Calculated properties

Formula  Space group  System  observed  Method  Remark  Result
K3SbO4  Imm2  -  -  DFT-r2SCAN  -  energy of formation -1.67 eV/atom
Y3TiAl2O9  P-3m1  on the lattice of La3TiAl2O9  -  DFT-r2SCAN  -  density of states within about 0.4 eV of the Fermi level 0.258 states/eV per atom; spin polarisation near the Fermi level 69.60 %; largest spin moment on one atom 0.586 μB
C2H6I5SeTa  Cmc21  -  -  PET-OMat-S+D3(BJ) (machine-learned potential)  -  volume 23.9 Å³/atom
SnGe3P4  R-3m  -  -  r²SCAN+D3(BJ)  -  density 4.174 g/cm³; mean distance to the nearest neighbour 2.366 Å; lattice constant a 7.404 Å; lattice constant c 23.15 Å
C12H14MnN4O14  P-1  at 0.5 GPa  C12H14MnN4O14 (P-1) at ambient pressure: volume 9.99 Å³/atom (297 K, diffraction)  r²SCAN+rVV10  -  volume 9.0 Å³/atom
RbKNaSb  #186  -  -  DFT-PBEsol  -  energy of formation -0.42 eV/atom
RuMoN₂  #166  -  -  DFT-PBEsol  -  density of states within about 0.2 eV of the Fermi level 0.671 states/eV per atom; mean Fermi velocity 4.871 10⁵ m/s
Ca₂ZnTe₃  #71  -  -  DFT-HSE06  doubtful: it includes the strain energy of another functional's geometry  energy of formation -1.23 eV/atom
PdNi₂InSb  #156  (0001) in-plane biaxial strain of +3%  -  HISS+SOC  -  density of states within about 0.2 eV of the Fermi level 0.365 states/eV per atom; energy relative to the unstrained cell 25.53 meV/atom; mean in-plane stress, positive in tension 7.942 GPa
Ti₄InSnC₂  #187  -  -  PET-OMAD-S (machine-learned potential)  -  lowest optical phonon at the zone centre (negative if imaginary) 65.60 cm⁻¹
Mo₂O₂ICl₇  #1  under 1 GPa pressure  -  r²SCAN+rVV10  -  lattice constant a 6.150 Å; lattice constant b 6.343 Å; lattice constant c 7.869 Å; density 3.632 g/cm³; mean distance to the nearest neighbour 2.129 Å; shortest distance from Cl to its first shell of neighbours 2.287 Å
Ag2FeSnS4  Fmm2  +1% biaxial strain in the (001) plane  -  DFT-PBEsol  -  longest distance from Fe to its first shell of neighbours 2.255 Å; strain normal to the (001) plane -1.374 %